Calculated properties

PET-MAD-S 1.6 (machine-learned potential) predicts that ZrWO5 (I4mm) has a volume of 19.4 Å³ per atom. DFT (PBE) gives Fe2Ge2Sc (Pbcm, orthorhombic) a net moment of 0.00 μB per atom. DFT-LDA predicts that Ni has an elastic Debye temperature of 522.5 K. Measurements on it find a Debye temperature of 450 K (calorimetric, low-temperature limit). MACE-MPA-0 (machine-learned potential) gives Ni3Pt (Fm-3m) an energy of formation of 0.04 eV per atom. DFT (PBE) predicts that WMo6 (Fmmm) has a computed band gap of 0.00 eV. DFT (PBE) gives Mg3InGaO6 (R3m) (-4.5% uniaxial strain along [0001]) a computed band gap of 1.98 eV. DFT (PBEsol) gives GeSi3O8 (Cmmm) (+1.6% biaxial strain in the (001) plane, other dimensions held) a mean distance to the nearest neighbour of 1.786 Å, a shortest distance from Si to its first shell of neighbours of 1.768 Å and a longest distance from Si to its first shell of neighbours of 1.890 Å. PBE+D3(BJ) predicts that MoS2Se2W (P-6m2, hexagonal) ((0001) biaxial strain, ε = -1.5%) has a lattice constant a of 3.164 Å, a lattice constant c of 12.47 Å, a density of 7.708 g/cm³, a mean distance to the nearest neighbour of 2.459 Å, a shortest distance from S to its first shell of neighbours of 2.403 Å and a longest distance from S to its first shell of neighbours of 2.403 Å. DFT (PBEsol) predicts that GeO8SiSn2 (Pmmm, orthorhombic) (under +3% shear between [010] and [100]) has a hole mass (harmonic mean over directions) of 1.641 m_e, an energy relative to the unstrained cell of 3.848 meV/atom and a shear stress of 3.925 GPa. r2SCAN meta-GGA predicts that Mo2Si6W (C222, orthorhombic) (+2% uniaxial strain parallel to [100]) (remark: without LO-TO splitting) has a top optical phonon of 425 cm⁻¹. DFT-LDA gives CuAu-ordered GaInSb2 a volume of 31.0 Å³ per atom. DFT (PBE) gives B4CoFeNi2 (Pm, monoclinic) (-1.2% uniaxial strain parallel to [100]) a density of states within about 0.2 eV of the Fermi level of 0.429 states/eV per atom, an energy relative to the unstrained cell of 1.261 meV/atom and a uniaxial stress, positive in tension of -4.347 GPa. WC gives Cr2Hf2N5Zr (I4/mmm, tetragonal) a net moment of 0.54 μB per atom. optB88-vdW predicts that Ni3PdPt2Si6 (P4mm, tetragonal) has a density of states within about 0.4 eV of the Fermi level of 0.287 states/eV per atom. DFT (PBE) predicts that AgF2H (R-3m, rhombohedral) has a lowest optical phonon at the zone centre (negative if imaginary) of 101.3 cm⁻¹, a mean electronic relative permittivity of 2.333 and a long-wavelength refractive index (mean over directions) of 1.527. HSE06@PBE gives C3Si (Imm2, orthorhombic) ([100] axis strained by +3%, remaining dimensions unchanged) a computed smallest direct gap of 2.227 eV. WC predicts that a freestanding sheet of Br2Fe has a density of states within about 0.2 eV of the Fermi level of 0.867 states/eV per atom, a spin polarisation near the Fermi level of -100 %, a mean in-plane Young's modulus of the sheet of 39.36 N/m and a largest spin moment on one atom of 3.542 μB. DFT (PBEsol) predicts that Mg4VN4 (P-43m) (spins ferromagnetic) has a volume of 12.1 Å³ per atom. DFT-LDA gives GeI3Na (R3m, rhombohedral) a volume of 38.6 Å³ per atom. DFT (PBEsol) predicts that MnNiTe2 (R-3m, rhombohedral) has an energy of formation of 0.00 eV per atom. DFT (PBEsol) predicts that Cs2F6Ti (P-3m1, trigonal) ((0001) biaxial strain, ε = -0.75%) has a volume of 18.1 Å³ per atom. Experiment gives unstrained Cs2F6Ti (P-3m1) a volume of 18.59 Å³/atom (295 K, diffraction). DFT (PBE) gives Ni2O4Zn (Fd-3m, cubic) a computed band gap of 0.00 eV. PBE+U gives CuF11NiTi2 (C2/m, monoclinic) a net moment of 0.13 μB per atom. WC predicts that C2GeSi2Sn (Imm2, orthorhombic) has a density of states within about 0.2 eV of the Fermi level of 0.257 states/eV per atom.